Computed values

[PBE] Ge9Si in I-4m2: elastic constant C44 = 54.12 GPa, Poisson's ratio (Hill average) = 0.197, Vickers hardness (empirical estimate) = 6.836 GPa, longitudinal speed of sound in a polycrystal = 5.016 km/s, transverse speed of sound in a polycrystal = 3.081 km/s, elastic Debye temperature = 352.2 K
[PBEsol] Ru2FeSn in Fm-3m: elastic constant C12 = 177.1 GPa, elastic constant C44 = 116.3 GPa, largest spin moment on one atom = 3.066 μB, Poisson's ratio (Hill average) = 0.314, longitudinal speed of sound in a polycrystal = 5.718 km/s, transverse speed of sound in a polycrystal = 2.980 km/s [expt.: ordered moment = 3.16 μB (for Fe, 15 K, neutron powder diffraction)]
[PBE] Fe3SnSi in R3m, biaxially strained by +2% in the (0001) plane, cell otherwise fixed: mean distance to the nearest neighbour = 2.495 Å, shortest distance from Si to its first shell of neighbours = 2.464 Å, longest distance from Si to its first shell of neighbours = 2.622 Å
[LDA] Fe5Ni3 in Cmmm, biaxially strained by +2.4% in the (100) plane, cell otherwise fixed (remark: doubtful): mean distance to the nearest neighbour = 2.394 Å, shortest distance from Fe to its first shell of neighbours = 2.382 Å, longest distance from Fe to its first shell of neighbours = 2.495 Å
[MACE-MPA-0 (machine-learned potential)] ordered Ge0.125Si0.875 in C2/m, -0.75% (010) biaxial strain: volume = 20.6 Å³/atom
[r²SCAN] ThMoB4 in Cmmm: density = 9.031 g/cm³, mean distance to the nearest neighbour = 2.057 Å, lattice constant a = 7.491 Å, lattice constant b = 9.624 Å, lattice constant c = 3.787 Å, mean distance from the Mo site to its 11 nearest neighbours = 2.448 Å [expt.: density = 9.05 g/cm³ (X-ray density, X-ray diffraction), a = 7.481, b = 9.658, c = 3.771 Å (diffraction, on the paper's own axes)]
[PBEsol] LiNbNCl in P-6m2, at 6 GPa: calculated band gap = 0.00 eV
[PBE+D3(BJ)] SbNbN2Cl2 in R3m, under +2.25% shear between [1-100] and [0001]: mean distance to the nearest neighbour = 2.308 Å, shortest distance from Nb to its first shell of neighbours = 2.018 Å, longest distance from Nb to its first shell of neighbours = 2.082 Å
[r2SCAN+D4] AlN, sheet: lowest optical phonon at the zone centre (negative if imaginary) = 440.6 cm⁻¹
[PBE0] Li3SrInTe4 in P-43m: calculated band gap = 2.46 eV
[PET-OMat-S (machine-learned potential)] CdCu2 in I4/mmm: volume = 14.8 Å³/atom
[PBE+D3(BJ)] WS2 in P63/mmc, +3% biaxial strain in the (0001) plane: volume = 18.3 Å³/atom [expt.: unstrained WS2 (P63/mmc): volume = 17.68 Å³/atom (diffraction)]
[WC] CoNi4Si10 in R-3m, -1.5% strain applied along the [0001] axis: density of states within about 0.4 eV of the Fermi level = 0.222 states/eV per atom
[PBEsol] Ga3AlN4 in Pm, -1% biaxial strain in the (001) plane: lattice constant a = 5.090 Å, lattice constant b = 3.132 Å, lattice constant c = 5.512 Å, density = 5.521 g/cm³, mean distance to the nearest neighbour = 1.911 Å, shortest distance from Ga to its first shell of neighbours = 1.927 Å
[PBE] Ir2PtNiSi4 in Pm, -1.6% (100) biaxial strain: longest distance from Ir to its first shell of neighbours = 2.929 Å, strain normal to the (100) plane = 1.276 %
[LDA] NbReSe4 in P-6m2: density of states within about 0.2 eV of the Fermi level = 0.797 states/eV per atom